compound	space group	case	measured	functional	remark	computed minimum vertical band gap [eV]
tetragonal ScInN2	P4/mmm	at 6 GPa	-	GW (G₀W₀@LDA)	-	1.984
scheelite-type NaO4I	-	-	-	DFT (PBE)	-	1.913
LiHF2	I4/mcm	-	-	revPBE	-	7.724
cubic CaF2	Fm-3m	+3% biaxial strain in the (001) plane	unstrained CaF2 (fluorite, Fm-3m): smallest direct gap = 11.7 eV (single crystal, Γ15-Γ1 interband transition, above exciton peak, reflection spectra)	GW (G₀W₀@PBEsol)	-	10.43
α-AlH3	-	+1% biaxial strain in the (10-10) plane	unstrained AlH3 (R-3c): optical gap = 3.72 eV (powder, UV-vis diffuse reflectance absorption edge)	PBE0	-	4.381
tetragonal CsAuBr3	I4/mmm	on the lattice of CsAuI3	unstrained CsAuBr3 (distorted perovskite, I4/mmm): optical gap = 1.6 eV (optical reflectivity)	HSE06@PBE	-	1.852
InN	F-43m	-	band gap = 0.61 eV (zincblende, direct)	LAK	doubtful: the gap is so narrow that the bands may be crossed or inverted	0.056
3C-SiC	F-43m	+1% uniaxial strain along [110]	unstrained SiC (3C, F-43m): smallest direct gap = 6.0 eV (298 K)	GW (G₀W₀@PBE)	-	5.533
cubic KMgH3	Pm-3m	-	-	DFT (PBE)	-	4.727
rock-salt SrS	Fm-3m	at 6 GPa	SrS (NaCl type, Fm-3m) at ambient pressure: smallest direct gap = 4.83 eV (single crystal, 2 K, direct gap at X point)	DFT (PBEsol)	-	2.519
Li3Sb	Fm-3m	+0.8% biaxial strain in the (001) plane	Li3Sb (Fm-3m): smallest direct gap = 3.1 eV (film, optical)	DFT-LDA	-	2.613
B1 ScN	-	+1.5% biaxial strain in the (001) plane	unstrained ScN (rock-salt, Fm-3m): smallest direct gap = 2.1 eV	r2SCAN meta-GGA	-	1.297
NaCl	-	at 4 GPa	NaCl (Fm-3m) at ambient pressure: band gap = 8.7 eV (single crystal, direct)	HSE06@PBE	-	7.024
tetragonal B2AsSb	P-4m2	+2.4% biaxial strain in the (001) plane	-	GW (G₀W₀@PBE)	-	1.055
tetragonal BaCu2Se2	I4/mmm	-	BaCu2Se2 (Pnma): band gap = 1.8 eV (powder, 295 K, diffuse reflectance)	DFT (PBEsol)	-	0.207
O3-NaScO2	-	-	-	DFT-LDA	-	4.709
rhombohedral ZrSiC2	R3m	-	-	HSE06@PBE	-	1.813
cubic SrF2	-	-	-	PW91	-	7.188
cubic LiI	Fm-3m	+2% uniaxial strain along [001]	unstrained LiI (NaCl structure, Fm-3m): band gap = 6.1 eV	r2SCAN meta-GGA	-	5.027
BAlN2	R3m	-	-	vdW-DF-cx	-	3.745
rhombohedral PdZnF6	R-3	-	-	DFT-LDA	-	1.724
double perovskite Cs2AgInBr6	Fm-3m	on the lattice of Cs2AgBiBr6	unstrained Cs2AgInBr6 (Fm-3m): optical gap = 2.36 eV (powder, diffuse reflectance)	HSE06 hybrid DFT	-	1.507
rhombohedral KO3Br	R3m	-	-	r2SCAN+D4	-	4.062
tetragonal BeSO4	I-4	-	-	PBE0@PBE	-	10.02